tetragonal MnKP (No. 129), -1.5% biaxial strain in the (001) plane
functional: DFT (PBEsol)
remark: not the ground state
density of states within about 0.4 eV of the Fermi level: 0.696 states/eV per atom
spin polarisation near the Fermi level: -35.89 %
largest spin moment on one atom: 1.652 μB
observed: unstrained MnKP (P4/nmm): ordered moment = 3.96 μB (powder, for Mn, 12 K, neutron diffraction)

Al2TeSe, As incorporated on the Te sublattice (site 3 of 3) in a sheet, with 16.7% arsenic
functional: HSE03
theoretical widest gap near the Fermi level: 1.253 eV
theoretical gap between filled and empty levels: 0.639 eV
net spin moment of the cell: 1 μB
largest spin moment on one atom: 0.275 μB

monoclinic Pb6S3SeTe2 (No. 10)
functional: DFT-LDA
remark: doubtful: the gap is so narrow that the bands may be inverted
hole mass (harmonic mean over directions): 0.116 m_e

trigonal GaAl2B3N3P3(10-10) surface (No. 157), film thickness 14.3 Å
functional: PBE+D3(BJ)
surface energy: 1.7 J/m²

ZnO (F-43m), (110) surface, 11.3 Å film
functional: r2SCAN meta-GGA
mean distance to the nearest neighbour: 1.934 Å
distance between the film's outermost nuclei: 9.675 Å
shortest distance between two atoms: 1.857 Å

2H-CuScO2(11-20) surface, film thickness 6.5 Å
functional: r2SCAN+D3(BJ)
ionization potential: 4.3 eV

hexagonal Al2CO(11-20) surface (No. 187), film thickness 8.6 Å
functional: r2SCAN+rVV10
ionization potential: 5.3 eV

trigonal Mo4S3Se5 (No. 156), neutral vacancy on the S sublattice (site 1 of 3), simulation box of 36 atoms
functional: DFT-LDA
theoretical gap between filled and empty levels: 0.034 eV

hexagonal CuCo(11-20) surface (No. 187), film thickness 8.6 Å
functional: MACE-MPA-0 (machine-learned potential)
surface energy: 1.8 J/m²

IrSn4 (Ccce), (001) surface, 9.5 Å film
functional: DFT (PBEsol)
remark: doubtful
density of states within about 0.2 eV of the Fermi level: 0.666 states/eV per atom

Ti2Cu (I4/mmm), (100) surface, 5.8 Å film
functional: vdW-DF-C09
work function: 3.1 eV

fluorite-type CoSi2(110) surface, film thickness 5.7 Å
functional: PET-OMat-S (machine-learned potential)
surface energy: 1.6 J/m²

orthorhombic TiHfN(100) surface (No. 31), film thickness 6.2 Å
functional: DFT (PBEsol)
work function: 3.3 eV

orthorhombic La2SrO4 (No. 63)
functional: DFT (PBE)
energy of formation: -3.1 eV per atom

Na2BrCl (P4/mmm), neutral Cl-on-Br antisite, 32-atom cell, from the pure elements
functional: PBE+D4
remark: doubtful: it includes the strain energy of another functional's geometry
defect formation energy: -0.4 eV

monoclinic AlGa3In2N6 (No. 8)
functional: DFT (PBEsol)
lattice constant a: 17.16 Å
lattice constant b: 3.276 Å
lattice constant c: 5.672 Å
density: 6.068 g/cm³
mean distance to the nearest neighbour: 1.950 Å
β of the conventional cell: 109.3 °

PtNiSi2 (Pmn21)
functional: DFT (PBEsol)
density of states within about 0.2 eV of the Fermi level: 0.281 states/eV per atom

CuCa2O2Br2, Te incorporated on the Br sublattice in a sheet, on 1 of 8 sublattice sites
functional: r2SCAN+SOC
remark: doubtful
density of states within about 0.4 eV of the Fermi level: 0.220 states/eV per atom

tetragonal Rb2ClI (No. 123), Se incorporated on the Cl sublattice, on 1 of 8 sublattice sites
functional: DFT-LDA
theoretical widest gap near the Fermi level: 2.835 eV
theoretical gap between filled and empty levels: 0.315 eV

Ce2Ni5Cu5 (Amm2)
functional: SevenNet-0 (machine-learned potential)
shear modulus (Hill average): 39.07 GPa
Young's modulus (Hill average): 106.5 GPa
highest zone-centre vibration of the computed cell: 293.1 cm⁻¹

monoclinic CuP2 (No. 14), Ag incorporated on the Cu sublattice, on 1 of 8 sublattice sites
functional: DFT (PBEsol)
lattice constant a: 5.790 Å
lattice constant b: 4.795 Å
lattice constant c: 7.477 Å
mean distance from the doped site to its 5 nearest neighbours: 2.492 Å
change in volume per atom: 2.163 %

monoclinic Al2Mg3N4 (No. 15)
functional: PET-OMAD-S+D3(BJ) (machine-learned potential)
energy of formation: -1.1 eV per atom

W2Mo2SSe7 (Cm), I substituting for Se (site 7 of 7), 1 in 14
functional: DFT-LDA
remark: doubtful: it includes the strain energy of another functional's geometry
substitution energy: 1.1 eV

monoclinic Sc2S3 (No. 12), Se incorporated on the S sublattice (site 1 of 2), on 1 of 18 sublattice sites
functional: PBE0
theoretical widest gap near the Fermi level: 2.429 eV
theoretical gap between filled and empty levels: 2.429 eV
observed: undoped Sc2S3 (Fddd): band gap = 2.78 eV

In4TeSeS2 (P3m1), neutral Te vacancy, 32-atom cell
functional: PBE+D3(BJ)
mean outward shift of the defect site's first shell of neighbours: -0.341 Å
largest shift of a host atom: 0.360 Å

tetragonal LaVO4 (I41/amd), (100) surface, 11.3 Å film
functional: HSE06 hybrid DFT
ionization potential: 8.0 eV

hexagonal Mg4PBr5(10-10) surface (No. 189), film thickness 6.8 Å
functional: DFT (PBE)
surface energy: 0.1 J/m²

beta-Sn(110) surface (No. 141), film thickness 6.2 Å
functional: DFT (PBEsol)
mean distance to the nearest neighbour: 2.972 Å
distance between the film's outermost nuclei: 3.993 Å
shortest distance between two atoms: 2.972 Å

rhombohedral GeSb2Se4 (No. 160)
functional: DFT-LDA
remark: doubtful: the gap is so narrow that the bands may be inverted
mean electron mass: 0.14 electron masses

tetragonal CrW2NbP2(110) surface (No. 99), film thickness 9.0 Å
functional: DFT (PBE)
remark: doubtful
surface energy: 1.6 J/m²

trigonal Nb2TaLi6O6 (No. 162)
functional: DFT (PBE)
density of states within about 0.4 eV of the Fermi level: 0.183 states/eV per atom

hexagonal Mn3Ge (No. 194)
functional: DFT (PBE)
energy of formation: -0.1 eV per atom